DFT results

Al4GaN5 [R3m] by DFT (PBEsol) -> reciprocal of the direction-averaged inverse hole effective mass 0.683 m₀
K2SrNiN6O12 [Fm-3] by BLYP -> magnetic moment 0.09 μ_B/atom
MgZn2S2Se [Imm2] by PET-MAD-S 1.6 (machine-learned potential) -> formation enthalpy -1.16 eV/atom
ilmenite magnesium metastannate, +1.5% axial strain in the [0001] direction by DFT (PBEsol) -> calculated band-gap energy 2.69 eV [experiment: MgSnO3 (phase not stated): optical gap = 3.38 eV (film, direct allowed, spray-deposited from 1:1 Mg:Sn solution, annealed at 500 C, Tauc plot)]
TaMoS4 [C2/m], +3% axial strain in the [010] direction by DFT (PBEsol) (remark: doubtful) -> mean density of states in a window of roughly ±0.4 eV centred on EF 0.428 states/eV per atom
ZrMo3N4 [P-6m2], ordered P3m1 structure with 6% unlike-atom pairs by DFT (r2SCAN) -> formation enthalpy -0.69 eV/atom
LiPbAs [P42/mmc] by PET-MAD-S 1.6 (machine-learned potential) -> formation enthalpy -0.26 eV/atom
HfZrO4 [P-4m2] by HSE06@PBE -> calculated band-gap energy 6.27 eV
Cu (copper) [Fm-3m], +1.6% equibiaxial strain in (001) by GFN1-xTB (tight binding) -> energy relative to the unstrained structure 0.447 meV atom⁻¹, mean in-plane normal stress in the tension-positive convention 0.505 GPa
In2SbAs [P-4m2] by DFT (PBEsol) -> energy relative to the I-42d phase 13.67 meV atom⁻¹
Hg (quicksilver) [P6/mmm], -0.8% axial strain in the [0001] direction by DFT (LDA) -> average vF 10.37 10⁵ m/s
ScLuO3 [R-3c] by HSE06+D3(BJ) -> calculated band-gap energy 4.75 eV
GaB2N2Sb [P3m1] by DFT (PBEsol) -> mean density of states in a window of roughly ±0.2 eV centred on EF 0.164 states/eV per atom
Mo4S7Se [P3m1], at a pressure of 1 GPa by PBE+D3(BJ) -> volume per atom 17.2 Å³/atom
LaLuAl2O6 [I-42m], +3.6% uniaxial strain along [001] by PBE+D3(BJ) -> reciprocal of the direction-averaged inverse hole effective mass 0.933 m₀
Ge4SSe3 [Pm], (001) plane strained biaxially by -2.4%, remaining dimensions unchanged by DFT (LDA) -> calculated lowest direct bandgap 0.555 eV
graphite (carbon) [P63/mmc] by GFN1-xTB (tight binding) -> volume per atom 8.6 Å³/atom [experiment: volume = 8.82 Å³/atom (diffraction)]
TiWO4 [I-4m2], -0.75% equibiaxial strain in (001) by r2SCAN+rVV10 -> mean density of states in a window of roughly ±0.2 eV centred on EF 0.282 states/eV per atom
6H-carborundum, -1.5% axial strain in the [0001] direction by Tersoff (force field) -> energy relative to the unstrained structure 3.915 meV atom⁻¹, longitudinal stress in uniaxial tension (+) or compression (−) -8.133 GPa
HfZrS2Se2 [P-3m1], -1% equibiaxial strain in (0001) by PBE+D3(BJ) -> out-of-plane strain normal to (0001) 0.553 %
L12 PtFe3 [Pm-3m] by DFT (PBE) -> compression modulus 170 GPa
NaBaHfBiO6 [P42/mmc] by DFT (r2SCAN) (remark: doubtful) -> reciprocal of the direction-averaged inverse hole effective mass 1.933 m₀
Hf2N2O [Cmc21], at the lattice parameters of Ti2N2O by DFT (PBE) -> calculated band-gap energy 2.96 eV
Cd2SSe [P-6m2], +2.4% biaxial strain in the (0001) plane, other dimensions held by SevenNet-0 (machine-learned potential) (remark: without LO-TO splitting) -> highest phonon wavenumber at q = 0 (without LO–TO splitting) 202 cm^-1
Ag2Al2Se3Te [C2] by PET-MAD-S 1.6+D3(BJ) (machine-learned potential) -> formation enthalpy -0.63 eV/atom
sudovikovite (platinum(IV) selenide) by DFT (LDA) (remark: doubtful) -> mean density of states in a window of roughly ±0.2 eV centred on EF 0.250 states/eV per atom, average vF 4.019 10⁵ m/s
HfSiC2 [R3m] by PET-OMAD-S+D3(BJ) (machine-learned potential) -> lowest optical phonon frequency at Γ (imaginary shown as negative) 126.4 cm^-1
BN [P-6m2], +2% biaxial strain in the (0001) plane by DFT (PBE) -> calculated band-gap energy 4.21 eV [experiment: unstrained BN (P-6m2): optical gap = 6.04 eV (deep-UV cryogenic micro-photoluminescence of the exciton)]
AlGa2N3 [Cc], -0.5% axial strain in the [100] direction by PET-OMat-S (machine-learned potential) -> volume per atom 11.3 Å³/atom
face-centered cubic aluminium by DFT (PBE) -> volume per atom 16.4 Å³/atom [experiment: volume = 16.60 Å³/atom (diffraction)]
NiCu3 [Cmmm], -2.4% equibiaxial strain in (100) by DFT (PBEsol) -> longest Cu–neighbour distance in the first coordination sphere 2.570 Å, out-of-plane strain normal to (100) 2.477 %
TaSbO5 [Pm] by DFT (PBEsol) -> unit-cell edge length a 3.867 Å, unit-cell parameter b 3.834 Å, c lattice constant 6.752 Å, mass per unit volume 6.578 g/cm³, average nearest-neighbor distance 1.924 Å